Computed values

Task: estimate the PET-OMat-S+D3(BJ) (machine-learned potential) result for monoclinic AlGaS2 [Cm].
Answer: volume 21.6 Å³/atom

Task: estimate the DFT (r2SCAN) result for triclinic NaGaGeSeS3 [P1].
Answer: mean electronic relative permittivity 4.726 and long-wavelength refractive index (mean over directions) 2.174

Task: estimate the hybrid DFT (HSE06) result for CdMg5S4Te2 [P3m1].
Answer: calculated smallest direct gap 1.979 eV and hole mass (harmonic mean over directions) 0.497 m_e

Task: estimate the PET-OMat-S (machine-learned potential) result for monoclinic MgLi2SnSe3Te [Cm].
Answer: lowest optical phonon at the zone centre (negative if imaginary) 56.66 cm⁻¹

Task: estimate the optB88-vdW result for orthorhombic HfS2 (hafnium disulphide) [Pbca] (remark: doubtful: it includes the strain energy of another functional's geometry).
Answer: energy of formation -1.70 eV/atom

Q: What does hybrid DFT (HSE06) give for Rh2PdZn3 [P4/mmm] (at 12 GPa) (remark: without LO-TO splitting)?
A: The top optical phonon is 251 cm-1.

Task: estimate the MACE-MPA-0 (machine-learned potential) result for hexagonal YBC [P-6m2].
Answer: highest zone-centre vibration of the computed cell 665.4 cm⁻¹

Q: What does hybrid DFT (HSE06) give for LaAuO2 [R-3m] (+1.5% biaxial strain in the (0001) plane)?
A: The lattice constant a is 3.929 Å, the lattice constant c is 17.69 Å, the density is 7.750 g/cm³, the mean distance to the nearest neighbour is 2.114 Å, the shortest distance from Au to its first shell of neighbours is 1.999 Å and the longest distance from Au to its first shell of neighbours is 1.999 Å.

Q: What does DFT (r2SCAN) give for orthorhombic Sb2O5 (diantimony pentoxide) [Fdd2] ((001) in-plane biaxial strain of -2%)?
A: The longest distance from Sb to its first shell of neighbours is 1.978 Å.

Q: What does DFT (r2SCAN) give for rhombohedral MgGePAs [R3m]?
A: The density is 3.522 g/cm³, the mean distance to the nearest neighbour is 2.370 Å, the lattice constant a is 4.058 Å, the lattice constant c is 20.12 Å and the mean distance from the Mg site to its 4 nearest neighbours is 2.516 Å.

Task: estimate the HISS result for orthorhombic Ta2NbC3 [Amm2].
Answer: calculated band gap 0.00 eV

Task: estimate the DFT (PBEsol) result for monoclinic La4Al4SeS [C2/m].
Answer: density of states within about 0.2 eV of the Fermi level 0.398 states/eV per atom

Q: What does DFT (LDA) give for rhombohedral Mg3Hg4S5Se2 [R3m] (remark: doubtful: it includes the strain energy of another functional's geometry)?
A: The energy of formation is -0.70 eV/atom.

Q: What does DFT (r2SCAN) give for orthorhombic CdMgSTe [Pmm2] ((100) in-plane biaxial strain of -2.25%)?
A: The static permittivity is 8.5.

Task: estimate the DFT (PBEsol) result for hexagonal CsI (cesium iodide) [P63/mmc] (remark: without LO-TO splitting).
Answer: top optical phonon 69 cm-1
Measurements on CsI (Pm-3m) find a highest zone-centre phonon of 63.71 cm⁻¹ (measured phonon dispersion).

Task: estimate the DFT (PBEsol) result for tetragonal FeNi2MgN [P4/mmm].
Answer: energy of formation -0.23 eV/atom

Task: estimate the hybrid DFT (HSE06) result for 3R-MoTe2 [R3m].
Answer: calculated smallest direct gap 1.481 eV
Measurements on MoTe2 (P63/mmc) find a smallest direct gap of 1.06 eV (roughly, as the A exciton's energy, at an unstated temperature, by spectroscopic ellipsometry, on exfoliated multilayer flakes).

Task: estimate the GAM result for hexagonal Cs2Zn2AsSb [P-6m2].
Answer: shear modulus (Hill average) 13.32 GPa, Young's modulus (Hill average) 32.79 GPa, elastic constant C11 48.97 GPa, elastic constant C12 15.99 GPa, elastic constant C13 6.08 GPa and elastic constant C33 34.11 GPa

Q: What does PET-OMat-S (machine-learned potential) give for Ca4MgTe5 [Immm] (+1% biaxial strain in the (001) plane)?
A: The volume is 32.0 Å³/atom.

Task: estimate the hybrid DFT (HSE06) result for orthorhombic ZrTiGe2O8 [Immm] (pressure: 2.5 GPa).
Answer: calculated band gap 3.18 eV

Q: What does DFT (PBEsol) give for Al2NP [Pmc21] (-3% biaxial strain in the (010) plane)?
A: The energy relative to the unstrained cell is 19.30 meV/atom and the mean in-plane stress, positive in tension is -7.011 GPa.

Q: What does DD-RSH-CAM give for Ca2MgO3 [P-3m1]?
A: The calculated band gap is 7.59 eV.

Task: estimate the LAK result for tetragonal AlNbPt2 [P4/mmm].
Answer: calculated band gap 0.00 eV

Task: estimate the hybrid DFT (HSE06) result for cubic AuZn3 [Pm-3m].
Answer: density of states within about 0.2 eV of the Fermi level 0.211 states/eV per atom and mean Fermi velocity 15.02 10⁵ m/s